{"formula": "cubic strontium titanium trioxide", "case": "uniaxial [111] strain of +0.5%", "xc": "rigid-ion Morse (force field)", "energy relative to the unstrained cell [meV/atom]": 0.283, "uniaxial stress, positive in tension [GPa]": 1.501}
{"formula": "face-centered cubic Pm", "xc": "PBE", "density of states within about 0.2 eV of the Fermi level [states/eV per atom]": 1.384, "mean Fermi velocity [10⁵ m/s]": 4.376, "shear modulus (Hill average) [GPa]": 22.01, "Young's modulus (Hill average) [GPa]": 55.08, "elastic constant C11 [GPa]": 54.87, "elastic constant C12 [GPa]": 27.94}
{"formula": "AlNbO4", "sg": "Cmmm", "case": "+1% biaxial strain in the (001) plane", "xc": "PBE", "calculated band gap [eV]": 1.4}
{"formula": "orthorhombic VCdO3", "sg": "Cmcm", "case": "relaxed from Cmc2_1", "xc": "r2SCAN", "density [g/cm³]": 4.307, "mean distance to the nearest neighbour [Å]": 1.867, "lattice constant a [Å]": 5.535, "lattice constant b [Å]": 11.09, "lattice constant c [Å]": 5.312, "shortest distance from Cd to another atom [Å]": 2.128}
{"formula": "rhombohedral ordered LiTa0.5Nb0.5S3", "sg": "R-3", "case": "uniaxial [0001] strain of -1%", "xc": "PBEsol", "density of states within about 0.2 eV of the Fermi level [states/eV per atom]": 0.059, "energy relative to the unstrained cell [meV/atom]": 0.612, "uniaxial stress, positive in tension [GPa]": -0.952}
{"formula": "Y3Sc3AlN7", "sg": "R3m", "xc": "PET-OMat-S (machine-learned potential)", "shear modulus (Hill average) [GPa]": 113.5, "Young's modulus (Hill average) [GPa]": 279.7, "elastic constant C11 [GPa]": 327.3, "elastic constant C12 [GPa]": 111.1, "elastic constant C13 [GPa]": 80.68, "elastic constant C33 [GPa]": 370.0}
{"formula": "orthorhombic lanthanum dititanate", "sg": "Cmc21", "xc": "r2SCAN+SOC", "electron effective mass [m_e]": 1.56}
{"formula": "hexagonal Ru3Hf3As2P", "sg": "P-6", "case": "ε_biax = +3% in the (11-20) plane, all other strains zero", "xc": "PBEsol", "mean distance to the nearest neighbour [Å]": 2.566, "shortest distance from Hf to its first shell of neighbours [Å]": 2.734, "longest distance from Hf to its first shell of neighbours [Å]": 3.571}
{"formula": "zinc-blende AlP", "sg": "F-43m", "case": "-1.5% uniaxial strain along [001]", "xc": "LAK", "volume [Å³/atom]": 21}
{"formula": "monoclinic Sn4Ni3Pd", "sg": "Pm", "xc": "PBEsol", "density of states within about 0.2 eV of the Fermi level [states/eV per atom]": 0.292}
{"formula": "3R-MoSSe", "xc": "GFN1-xTB (tight binding)", "remark": "doubtful: it relaxed to a cell whose proportions differ from the given one's by over 8%", "calculated band gap [eV]": 1.0, "experiment": "MoSSe (P3m1): band gap = 1.96 eV (film, 1 layer, 13 K, scanning tunnelling spectroscopy)"}
{"formula": "HfSSe", "case": "2D form, +2% equibiaxial in-plane strain", "xc": "PBEsol", "calculated smallest direct gap [eV]": 0.879}
{"formula": "monoclinic ordered AlAs0.25Sb0.75", "sg": "Cm", "xc": "RPBE", "remark": "doubtful", "electron effective mass [m_e]": 0.13}
{"formula": "hexagonal PtMg2", "sg": "P6222", "case": "(10-10)-plane biaxial strain: -2%", "xc": "PET-OMat-S (machine-learned potential)", "energy relative to the unstrained cell [meV/atom]": 7.460, "mean in-plane stress, positive in tension [GPa]": -3.201}
{"formula": "monoclinic AlCl3 (aluminium trichloride)", "sg": "C2/m", "case": "external pressure of 1 GPa", "xc": "MACE-MPA-0+D3(BJ) (machine-learned potential)", "volume [Å³/atom]": 22, "experiment": "AlCl3 (C2/m) at ambient pressure: volume = 22.09 Å³/atom (diffraction)"}
{"formula": "orthorhombic BiCuTeSe", "sg": "Pmc21", "case": "(100)-plane biaxial strain: +1%", "xc": "PET-OMat-S (machine-learned potential)", "volume [Å³/atom]": 29}
{"formula": "hexagonal HfSeTe", "sg": "P-6m2", "case": "(0001)-plane biaxial strain: -0.5%", "xc": "rev-vdW-DF2", "remark": "doubtful", "density of states within about 0.2 eV of the Fermi level [states/eV per atom]": 0.354}
{"formula": "rutile tin(IV) oxide", "xc": "PBEsol", "formation energy [eV/atom]": -1.5, "experiment": "formation enthalpy = -138.8 kcal/mol (rutile)"}
{"formula": "Pt (platinum)", "xc": "PBEsol", "elastic constant C44 [GPa]": 81.09, "Poisson's ratio (Hill average)": 0.391, "longitudinal speed of sound in a polycrystal [km/s]": 4.215, "transverse speed of sound in a polycrystal [km/s]": 1.782, "elastic Debye temperature [K]": 243.4, "experiment": "C44 = 76.5 GPa (fcc), Poisson's ratio = 0.38 (fcc, commercial purity), longitudinal speed of sound = 3.96 km/s (polycrystal, 293 K), transverse speed of sound = 1730 m/s (293 K), Debye temperature = 225 K (fcc, 298 K)"}
{"formula": "hexagonal ZnSnS2", "sg": "P-6m2", "xc": "rev-vdW-DF2", "remark": "doubtful", "hole mass (harmonic mean over directions) [m_e]": 1.298}
{"formula": "orthorhombic HfTi2CN2", "sg": "Imm2", "xc": "PBEsol", "longest distance from Hf to its first shell of neighbours [Å]": 2.221}
{"formula": "Sc2InAlN4", "sg": "P2/m", "xc": "SevenNet-l3i5 (machine-learned potential)", "bulk modulus [GPa]": 185}
{"formula": "hexagonal TiCs2Ge3O9", "sg": "P63/m", "xc": "PBE", "volume [Å³/atom]": 16, "experiment": "volume = 15.46 Å³/atom (diffraction)"}
{"formula": "cubic AlPt3", "case": "uniaxial [110] strain of +1.5%", "xc": "PET-OMat-S (machine-learned potential)", "energy relative to the unstrained cell [meV/atom]": 2.093, "uniaxial stress, positive in tension [GPa]": 2.818}
{"formula": "orthorhombic ordered W0.75Mo0.25S2", "sg": "Imm2", "case": "(010)-plane biaxial strain: -1%", "xc": "PBE+D3(BJ)", "volume [Å³/atom]": 17}
{"formula": "Ga4As2N3Sb3", "sg": "Cm", "xc": "rSCAN", "remark": "doubtful: it includes the strain energy of another functional's geometry", "formation energy [eV/atom]": 0.1}
{"formula": "orthorhombic perovskite strontium tin oxide", "sg": "Pnma", "case": "external pressure of 2.5 GPa", "xc": "r2SCAN", "calculated band gap [eV]": 2.8, "experiment": "SrSnO3 (Pnma) at ambient pressure: band gap = 3.9 eV (powder, 295 K, UV-Vis-NIR reflectance)"}
{"formula": "monoclinic SbAsF6", "sg": "Pm", "xc": "PBE+D3(BJ)", "hole mass (harmonic mean over directions) [m_e]": 2.134}
{"formula": "hexagonal ordered Sn0.5Si0.5O2", "sg": "P-6m2", "xc": "LDA", "electron effective mass [m_e]": 0.57}
{"formula": "rhombohedral ordered Mg0.75Hg0.25Te", "sg": "R3m", "case": "lattice fixed to that of Cd3HgTe4", "xc": "PBEsol", "calculated smallest direct gap [eV]": 0.620}
{"formula": "FeB-type titanium monosilicide", "sg": "Pnma", "case": "uniaxial [100] strain of +2%", "xc": "PBE", "density of states within about 0.2 eV of the Fermi level [states/eV per atom]": 0.330, "energy relative to the unstrained cell [meV/atom]": 3.052, "uniaxial stress, positive in tension [GPa]": 3.215}
{"formula": "Ti2NbMoS8", "sg": "C2/m", "case": "+1% biaxial strain in the (100) plane", "xc": "CHGNet 0.3.0 (machine-learned potential)", "volume [Å³/atom]": 19}